Within r2SCAN meta-GGA, Ta5Ge3 (I4/mcm, #140) is found to have a compression modulus of 215 GPa.
Within r2SCAN+D4, Y5N3F4 (C2/m) is found to have a compression modulus of 123 GPa.
Hf3Au4Sn4 (I-42m, #121) was studied in r2SCAN meta-GGA, where its compression modulus equals 107 GPa.
Mg3ZnPo4 (P-43m, #215) was studied in r2SCAN+rVV10, where its compression modulus equals 36 GPa.
Ge(SeO4)2 (P-3, #147) was studied in r2SCAN+D4, where its compression modulus equals 40 GPa.
Within r2SCAN meta-GGA, Y3CP (C2/m) is found to have a compression modulus of 71 GPa.
Hf4CN3 (P63mc, #186) was studied in r2SCAN meta-GGA, where its compression modulus equals 268 GPa.
Zn3SiO5 (P21, #4) was studied in r2SCAN meta-GGA, where its compression modulus equals 108 GPa.
Within r2SCAN meta-GGA, CdZnSn2GeTe3Se2 (P3m1, #156) is found to have a compression modulus of 40 GPa.
Within r2SCAN+rVV10, O3-NaCoO2 (R-3m, #166) is found to have a compression modulus of 164 GPa.
Experiment gives CuInS2 (chalcopyrite, I-42d) a bulk modulus of 71.1 GPa. CuInS2 (Pmc21, #26) was studied in r2SCAN meta-GGA, where its compression modulus equals 73 GPa.
AlCr3RhO12 (R-3, #148) was studied in r2SCAN+U, where its compression modulus equals 39 GPa.
Within r2SCAN meta-GGA, Ni2Pt (Immm, #71) is found to have a compression modulus of 228 GPa.
Li7MgCu4Ge3Si (P-43m) was studied in r2SCAN+rVV10, where its compression modulus equals 73 GPa.
Experimentally, TeO2 (P41212) has a bulk modulus of 46 GPa. Within r2SCAN meta-GGA, TeO2 (P-3m1, #164) is found to have a compression modulus of 39 GPa.
Cs5CuNi2Al2O10 (P1, #1) was studied in r2SCAN+U, where its compression modulus equals 34 GPa.
BeSiS3 (P42/mcm, #132) was studied in r2SCAN meta-GGA, where its compression modulus equals 56 GPa.
Within r2SCAN meta-GGA, Ba2AlNbO6 (Fm-3m, #225) is found to have a compression modulus of 175 GPa.
Experimentally, VO2 (monoclinic M1, P21/c) has a bulk modulus of 194 GPa (single crystal, 300 K, single-crystal XRD equation of state). VO2 (Pmma, #51) was studied in r2SCAN+U, where its compression modulus equals 236 GPa.
Within r2SCAN meta-GGA, CaLaO(O2)F (Cm, #8) is found to have a compression modulus of 90 GPa.
FeTiTe (F-43m) was studied in r2SCAN+rVV10, where its compression modulus equals 162 GPa.
Within r2SCAN+rVV10, Cs2SbBr6 (Fm-3m, #225) is found to have a compression modulus of 17 GPa.
Within DFT (PBEsol), TiPt6Sn (P4/mmm, #123) is found to have a compression modulus of 245 GPa.
Ra2BaNiO4 (P4/nmm, #129) was studied in r2SCAN+U, where its compression modulus equals 79 GPa.
Ba5PdHf4O14 (P4/m, #83) was studied in r2SCAN+rVV10, where its compression modulus equals 164 GPa.
Within r2SCAN+U, Li2CuTiO4 (C2/m, #12) is found to have a compression modulus of 70 GPa.
Within DFT (PBEsol), La4In3 (R-3) is found to have a compression modulus of 50 GPa.
Within DFT (PBEsol), Fe2P-type Pd2Si is found to have a compression modulus of 204 GPa.
CuCd3AlTe5 (C2221) was studied in r2SCAN+rVV10, where its compression modulus equals 48 GPa.
Ti3O3N2 (Cmcm, #63) was studied in r2SCAN meta-GGA, where its compression modulus equals 198 GPa.
Within r2SCAN meta-GGA, Li2Ge2Te3 (R-3m) is found to have a compression modulus of 41 GPa.
Within r2SCAN meta-GGA, SrCaSnSi2 (Pnma, #62) is found to have a compression modulus of 48 GPa.